First-principles data

With DFT (PBEsol), we obtain for ScPt2Cu (I4/mmm) an atomic volume of 14.9 A^3/atom.

Calculations on TiSn3O8 (C222) with DFT-LDA yield a ΔH_mix relative to TiO2 (I41/amd) and SnO2 (I41/amd) of 18.16 meV per atom.

With r²SCAN+SOC, we obtain for CaIn2Zn3 (P4/mmm) (remark: doubtful) an electronic density of states near the Fermi level (within about 0.4 eV) of 0.335 states/eV per atom.

With HISS, we obtain for NiGe (P4/nmm) (-4.5% biaxial strain in the (110) plane, other dimensions held) a lowest optical-branch frequency at the BZ center (negative for an imaginary mode) of 129.0 cm^-1.

With rev-vdW-DF2, we obtain for L12 NbIr3 (+1% uniaxial strain along [110]) an atomic volume of 15.1 A^3/atom. In the lab, unstrained NbIr3 (Pm-3m) shows a volume of 14.75 Å³/atom (diffraction).

With HSE06 hybrid DFT, we obtain for potassium nitrite (C2) (remark: doubtful) a mh* (harmonic average over directions) of 5.938 m0.

Calculations on Ga2Al2BSb5 (R3m) with r2SCAN meta-GGA yield a lowest optical-branch frequency at the BZ center (negative for an imaginary mode) of 35.76 cm^-1.

With HISS, we obtain for InGa2BAs4 (R3m) (-0.8% biaxial strain in the (0001) plane) (remark: doubtful) a calculated band gap of 0.44 eV.

With PET-OMat-S (machine-learned potential), we obtain for Mg2InHf3Ir6 (Immm) a bulk modulus B of 186 GPa.

Calculations on Cu3SbS4 (P-43m) (-1.2% uniaxial strain along [111]) with r²SCAN+rVV10 yield an electronic density of states near the Fermi level (within about 0.2 eV) of 0.219 states/eV per atom.

With HSE06 hybrid DFT, we obtain for AlMoPt6 (P4/mmm) (remark: doubtful: it includes the strain energy of another functional's geometry) a ΔEf of -0.53 eV per atom.

Calculations on AuGaTe2 (I-42d) with vdW-DF3-opt2 yield a ΔEf of -0.15 eV per atom.

With HISS+SOC, we obtain for Pb3GeO8 (R-3) (remark: doubtful: the cell and its end members may not have kept one structure) a ΔH_mix relative to PbO2 (Pa-3) and GeO2 (Pa-3) of 13.61 meV per atom.

With DFT (PBEsol), we obtain for Cd4Hg2S3Te2Se (Cm) a bulk modulus B of 50 GPa.

Calculations on PdCu2 (C2/m) (at 2 GPa) with r2SCAN meta-GGA yield a longest center-to-vertex distance in the Pd coordination polyhedron of 2.753 angstrom and a dilatation ΔV/V of -1.141 %.

Calculations on MgBePb2P2As2 (P1) with TPSS (remark: doubtful: the gap is so narrow that the bands may be crossed or inverted) yield a calculated band gap of 0.05 eV.

With LAK, we obtain for TiAlC (P4/nmm) a calculated band gap of 0.00 eV.

Calculations on TaPdSi (Pnma) with DFT (PBEsol) yield an atomic volume of 14.8 A^3/atom.

Calculations on RbCuTe (P63/mmc) with BEEF-vdW yield a mh* (harmonic average over directions) of 0.160 m0, a Hill shear modulus of 16.50 GPa, a polycrystalline Young's modulus (Hill) of 40.83 GPa, an elastic stiffness constant C11 of 64.11 GPa and an elastic stiffness constant C12 of 22.15 GPa.

With r2SCAN meta-GGA, we obtain for Ba2SrRuS6 (R-3) (remark: not the ground state) a calculated band gap of 0.00 eV.

Calculations on Nb2VC3 (P4/mmm) with PET-OMat-S (machine-learned potential) yield a ΔEf of -0.45 eV per atom.

Calculations on K2NaLiTe2 (P-4m2) with HSE06 hybrid DFT yield a calculated band gap of 3.03 eV.

With HSE06 hybrid DFT, we obtain for HfZr3Zn4 (Im-3m) (remark: without LO-TO splitting) a highest-frequency Γ mode without LO–TO splitting of 256 cm^-1.

Calculations on AlBP2 (P-4m2) (at 4 GPa) with HSE06 hybrid DFT yield a calculated band gap of 1.31 eV.